Simulation summary

According to r²SCAN, the (010) face of UFeSi [Pnma, No. 62] (film thickness 7.7 Å) (remark: doubtful) has a surface formation energy of 1.77 J/m2.

When undoped GeO2 (rutile, P42/mnm) is measured, the band gap is 4.6 eV (single crystal, spectroscopic ellipsometry). At the HSE level, a Te-on-Ge substitution in rutile germania (Te doping level: 6.25%) shows a calculated largest energy gap near the Fermi level of 1.980 eV and a calculated gap between the highest occupied and lowest unoccupied levels of 1.980 eV.

According to AM05, Pt2BiTe3 [P-3m1, No. 164] has a density of states N(E) averaged over approximately E_F ± 0.4 eV of 0.445 states/eV per atom.

According to GGA-PBEsol, the (100) face of Zn2SiO4 (zinc silicate) [I-42m, No. 121] (film thickness 4.7 Å) has a surface formation energy of 0.89 J/m2.

At the r²SCAN level, a Co-on-B substitution in cubic boron nitride (Co doping level: 6.25%) shows a total magnetization of the cell of 2 μ_B and a maximum local spin moment of 1.554 μ_B.

According to r²SCAN, a neutral vacant Y site (next to 5 Bi and 1 Se) in Y5Bi4Se [I4/m, No. 87] (30 atoms/cell) has an average outward movement of the atoms coordinating the defect site of -0.033 angstrom and a largest displacement magnitude among host-lattice atoms of 0.148 angstrom.

At the GGA-PBEsol level, the (110) face of Ti2Ni2AlBi [I-42d, No. 122] (film thickness 10.3 Å) shows a surface formation energy of 1.87 J/m2.

At the vdW-DF level, the (110) surface of Hf4CuZn [P4/mmm] (8.9 Å film) shows an electron work function of 3.54 eV.

At the PBEsol+DMFT level, a neutral Pd vacancy in Ba2PdCuP2 [P-6m2] (24-atom cell) shows a maximum long-time d-shell magnetic moment in the paramagnetic phase of 0.023 μ_B and a largest instantaneous d-shell moment m_inst of 0.664 μ_B.

At the GAM level, neutral antisite Mn on the Y sublattice in Y2MnNiO6 [C2/m, No. 12] (40 atoms/cell) shows a total magnetization of the cell of 24 μ_B and a maximum local spin moment of 3.835 μ_B.

According to GGA-PBEsol, the (010) face of Ti6VRh5 [Cmmm, No. 65] (film thickness 12.9 Å) has an electron work function of 4.49 eV.

According to SCAN+rVV10, the (10-10) face of TiNbAl [P6_3/mmc, No. 194] (film thickness 7.9 Å) has an electron work function of 4.10 eV.